Simulation summary

MnVRb2F6 (Fm-3m) was studied in PBEsol+U, where its volume per atom equals 14.9 A^3/atom. Fe6Co2NiPd3 (C2/m) was studied in PBEsol, where its volume per atom equals 12.1 A^3/atom. Within LDA, MgAgPdAu (Pmmm) is found to have a volume per atom of 15.6 A^3/atom. In experiments on unstrained SiC (P3m1), the volume is 10.34 Å³/atom (diffraction). 15R-silicon carbide (under biaxial strain of +1.6% in the (11-20) plane) was studied in r²SCAN+D3(BJ), where its volume per atom equals 10.5 A^3/atom. ScRhGaAl4 (P4/mmm) was studied in HSE06, where its volume per atom equals 16.8 A^3/atom. Within rSCAN, Ca2KRbP2 (P4mm) is found to have a volume per atom of 32.2 A^3/atom. Within HSE06+D3(BJ), AsN2F5 (Immm) is found to have a volume per atom of 16.5 A^3/atom. Experiment gives AgInTe2 (I-42d) a volume of 33.02 Å³/atom (diffraction). chalcopyrite silver indium telluride was studied in r²SCAN+D3(BJ), where its volume per atom equals 33.5 A^3/atom. Within PBEsol, Cu4Cd4As3P (I4mm) is found to have a volume per atom of 17.1 A^3/atom. Within PET-MAD-S 1.6+D3(BJ) (machine-learned potential), AuPS2 (Pm) is found to have a volume per atom of 22.1 A^3/atom. Within PET-OMat-S (machine-learned potential), Pt7PdZr (Fmm2) is found to have a volume per atom of 16.0 A^3/atom. Measurements on BaSnO3 (Pm-3m) find a volume of 13.87 Å³/atom (diffraction). BaSnO3 (barium stannate) (R-3) was studied in SCAN+rVV10, where its volume per atom equals 16.0 A^3/atom. Pt3PdCa2 (R-3m) was studied in r2SCAN, where its volume per atom equals 18.7 A^3/atom. Within CHGNet 0.3.0 (machine-learned potential), Al2GaP2As (P3m1) (under biaxial strain of +0.75% in the (0001) plane) is found to have a volume per atom of 21.7 A^3/atom. Within LAK, TlPtHfLi (F-43m) is found to have a volume per atom of 17.9 A^3/atom. Y2Se3 (yttrium(III) selenide) (Fddd) was studied in MACE-MPA-0 (machine-learned potential), where its volume per atom equals 29.6 A^3/atom.